DFT results

Within PBE, cubic rhenium trioxide (Pm-3m) is found to have a mean Fermi velocity of 8.486 10⁵ m/s.
Hg<sub>2</sub>PF (R3m) (at a pressure of 6 GPa) was studied in PBE (remark: doubtful), where its mean Fermi velocity equals 4.779 10⁵ m/s.
Within PBEsol, NiTi2 (Fm-3m) (remark: doubtful) is found to have a mean Fermi velocity of 2.029 10⁵ m/s.
Within r2SCAN+rVV10, GaCuAsCl (R3m) (remark: doubtful) is found to have a mean Fermi velocity of 6.801 10⁵ m/s.
Within PBE, intermetallic NiCu<sub>2</sub> (I4/mmm) (+0.8% biaxial strain parallel to (001)) is found to have a mean Fermi velocity of 4.425 10⁵ m/s, an energy relative to the unstrained cell of 0.569 meV/atom and a mean in-plane stress, positive in tension of 0.937 GPa.
zirconium nitride (P6<sub>3</sub>/mmc) (-3% biaxial strain parallel to (0001)) was studied in PBEsol (remark: doubtful), where its mean Fermi velocity equals 4.955 10⁵ m/s.
Within r2SCAN+SOC, simple cubic antimony is found to have a mean Fermi velocity of 15.81 10⁵ m/s.
hexagonal close-packed palladium was studied in AM05, where its mean Fermi velocity equals 2.356 10⁵ m/s.
Within PW91, intermetallic NiAl<sub>2</sub> (P-3m1) (uniaxially strained by -2.4% along [0001]) (remark: doubtful) is found to have a mean Fermi velocity of 5.956 10⁵ m/s.
Within PBE, intermetallic NiCu (Pm-3m) is found to have a mean Fermi velocity of 2.121 10⁵ m/s, a largest spin moment on one atom of 0.176 μB and an energy relative to the P4/mmm structure of 36.47 meV/atom.
intermetallic PdMg (R-3m) was studied in PBE (remark: doubtful), where its mean Fermi velocity equals 8.780 10⁵ m/s.
As measured, MnTe (P63/mmc) has an ordered moment of 4.62 μB (for Mn, at 2 K, by neutron diffraction, on a single crystal). Within WC, manganese telluride (P6<sub>3</sub>/mmc) (-1% biaxial strain parallel to (0001)) is found to have a mean Fermi velocity of 3.212 10⁵ m/s and a largest spin moment on one atom of 3.703 μB.
intermetallic InAl<sub>2</sub> (I4/mmm) (at a pressure of 4 GPa) was studied in PBE, where its mean Fermi velocity equals 12.59 10⁵ m/s.
HfN (P63/mmc) was studied in PW91 (remark: doubtful), where its mean Fermi velocity equals 4.808 10⁵ m/s.
Within vdW-DF-cx, zirconium titanium silicide (ZrTiSi<sub>2</sub>) (Cmmm) (remark: doubtful) is found to have a mean Fermi velocity of 3.765 10⁵ m/s.
Within LDA (VWN), ZrTiN2 (P-6m2) (remark: doubtful) is found to have a mean Fermi velocity of 4.278 10⁵ m/s.
vanadium titanium silicide (VTiSi<sub>2</sub>) (Cmmm) was studied in WC (remark: doubtful), where its mean Fermi velocity equals 3.249 10⁵ m/s.
zirconium niobium nitride (ZrNbN<sub>2</sub>) (P4/mmm) was studied in r²SCAN (remark: doubtful), where its mean Fermi velocity equals 8.182 10⁵ m/s.
Within LDA+SOC, δ′-NbN (P63/mmc) (remark: doubtful) is found to have a mean Fermi velocity of 4.778 10⁵ m/s.
Co<sub>2</sub>PBr (P3m1) was studied in LDA, where its mean Fermi velocity equals 2.313 10⁵ m/s and its largest spin moment on one atom equals 1.396 μB.
L12 AgPt<sub>3</sub> (Pm-3m) (+1% biaxial strain parallel to (110)) was studied in LDA (remark: doubtful), where its mean Fermi velocity equals 4.083 10⁵ m/s.
Within PBE, L1₁-ordered PtCu is found to have a mean Fermi velocity of 7.630 10⁵ m/s.
Within LDA, CrB-type calcium monosilicide (at a pressure of 2 GPa) (remark: doubtful) is found to have a mean Fermi velocity of 3.382 10⁵ m/s.
intermetallic Au<sub>2</sub>PdIn (P3m1) was studied in MS2 (remark: doubtful), where its mean Fermi velocity equals 7.590 10⁵ m/s.
GaAuNBr (R3m) was studied in r²SCAN (remark: doubtful), where its mean Fermi velocity equals 2.438 10⁵ m/s.
tantalum niobium phosphide (TaNbP<sub>2</sub>) (Pmm2) was studied in PBEsol (remark: doubtful), where its mean Fermi velocity equals 3.309 10⁵ m/s.
indium tin telluride (InSnTe<sub>2</sub>) (P4/mmm) (-1% biaxial strain parallel to (001)) was studied in WC, where its mean Fermi velocity equals 5.985 10⁵ m/s.
Cu3Au-type Ni<sub>3</sub>Sn was studied in LDA, where its mean Fermi velocity equals 1.808 10⁵ m/s.
Eu<sub>2</sub>SeTe (R-3m) was studied in PBEsol, where its mean Fermi velocity equals 1.445 10⁵ m/s and its largest spin moment on one atom equals 6.801 μB.
Within PBE+D3, BaAs2 (P6/mmm) (remark: doubtful) is found to have a mean Fermi velocity of 4.127 10⁵ m/s.
hcp rhenium was studied in r²SCAN (remark: doubtful), where its mean Fermi velocity equals 5.281 10⁵ m/s.
Within SCAN, L12 ZnPt<sub>3</sub> (remark: doubtful) is found to have a mean Fermi velocity of 5.031 10⁵ m/s.